Na3H6VO7 (R3): calculated and measured properties

Lattice constant c
- expt.: 7.788 Å (298 K, X-ray diffraction)
- calculated, DFT (PBE): 7.839 Å

Lattice constant a
- expt.: 8.51 Å (298 K, X-ray diffraction)
- calculated, DFT (PBE): 8.595 Å